DFT results

Task: estimate the SevenNet-l3i5 (machine-learned potential) result for Ba1 O6 Sn1 Sr1 Ti1 [Pmm2].
Answer: compression modulus 133 GPa

Q: What does MACE-MPA-0 (machine-learned potential) give for C2 Hf4 Pb1 Zn1 [P-6m2]?
A: The compression modulus is 129 GPa.

Q: What does MACE-MPA-0 (machine-learned potential) give for Mo1 N3 Ta2 [P3]?
A: The compression modulus is 246 GPa.

Task: estimate the r²SCAN result for magnesium sulphide (MgS) [F-43m].
Answer: compression modulus 60 GPa
Measurements on MgS (Fm-3m) find a bulk modulus of 78.9 GPa (powder, high-pressure equation of state).

Task: estimate the r²SCAN result for InAlO3 [R32].
Answer: compression modulus 213 GPa

Q: What does GGA-PBEsol give for IrAl2 [P4/mmm]?
A: The compression modulus is 156 GPa.

Q: What does PET-OMat-S (machine-learned potential) give for Al4 As3 B1 Sb2 [R3m]?
A: The compression modulus is 60 GPa.

Q: What does GGA-PBE give for In1 N3 Sc1 Y1 [P3m1]?
A: The compression modulus is 170 GPa.

Task: estimate the revPBE+D3(BJ) result for Hg1 I4 Li2 [I-4].
Answer: compression modulus 18 GPa

Task: estimate the PET-OMat-S (machine-learned potential) result for C1 Cr1 N1 Ti1 [R3m].
Answer: compression modulus 217 GPa

Q: What does PET-OMAD-S+D3(BJ) (machine-learned potential) give for Al2 Ga3 N7 Y2 [R3m]?
A: The compression modulus is 210 GPa.

Q: What does PET-OMat-S+D3(BJ) (machine-learned potential) give for As1 Sc1 Se2 Te1 [R3m]?
A: The compression modulus is 46 GPa.

Task: estimate the GGA-PBE result for Hf2 K1 La1 O6 [P4/mmm].
Answer: compression modulus 162 GPa

Task: estimate the GGA-PBE result for Cs2 F6 Mo1 Na1 [Fm-3m].
Answer: compression modulus 34 GPa

Q: What does PBEsol+D3(BJ) give for S1 Sb2 Te2 [R3m]?
A: The compression modulus is 54 GPa.

Task: estimate the MACE-MPA-0 (machine-learned potential) result for zinc-blende germanium carbide.
Answer: compression modulus 181 GPa

Q: What does EAM (force field) give for Au2 Fe1 Ni1 [P4/mmm] (remark: not the ground state)?
A: The compression modulus is 148 GPa.

Task: estimate the CHGNet 0.3.0 (machine-learned potential) result for Cu1 Mg3 O4 [Pm-3m].
Answer: compression modulus 144 GPa

Task: estimate the GGA-PBE result for trigonal elemental selenium.
Answer: compression modulus 9 GPa
Measurements on it find a bulk modulus of 9.097 GPa.

Q: What does SevenNet-l3i5 (machine-learned potential) give for SrAlP [P4/nmm]?
A: The compression modulus is 44 GPa.

Q: What does PET-OMAD-S (machine-learned potential) give for Ge1 Pd2 Si1 [Pmc21]?
A: The compression modulus is 147 GPa.

Q: What does GGA-PBE give for rock-salt HfN [Fm-3m]?
A: The compression modulus is 272 GPa.
Measurements on it find a bulk modulus of 306 GPa (rock salt).

Q: What does PBE+D3(BJ) give for Nb2 S3 Se1 [P3m1]?
A: The compression modulus is 55 GPa.

Task: estimate the GGA-PBE result for Ca1 Mn1 S2 [I41/amd].
Answer: compression modulus 66 GPa

Q: What does rigid-ion Morse (force field) give for Ge1 Mg4 O8 Si1 [P3m1]?
A: The compression modulus is 110 GPa.

Q: What does PET-OMat-S (machine-learned potential) give for B4PAsSb2 [Pm]?
A: The compression modulus is 116 GPa.

Q: What does SevenNet-l3i5 (machine-learned potential) give for Al1 Ga4 Ta1 Ti4 [C2/m]?
A: The compression modulus is 117 GPa.

Task: estimate the GGA-PBEsol result for Nb3 W1 [P4/mmm].
Answer: compression modulus 213 GPa

Q: What does EAM (force field) give for Ag1 Fe1 Pd6 [P4/mmm]?
A: The compression modulus is 182 GPa.

Task: estimate the GGA-PBE result for SiGe [P3m1].
Answer: compression modulus 75 GPa

Q: What does MACE-MPA-0 (machine-learned potential) give for MgCdSn2O6 [R3]?
A: The compression modulus is 134 GPa.

Q: What does MACE-MPA-0 (machine-learned potential) give for Au1 Cr1 V2 [P4/mmm] (remark: doubtful: it relaxed to a cell whose proportions differ from the given one's by over 8%)?
A: The compression modulus is 150 GPa.